## orthorhombic SnS (tin monosulfide) [Cmce]
rev-vdW-DF2 results
volume: 25 Å³ per atom
measured: SnS (Pnma): volume 24.19 Å³/atom (diffraction)

## cuprite cuprous oxide
LDA results
computed band gap: 0.5 eV
measured: band gap 2.17 eV (300 K, direct)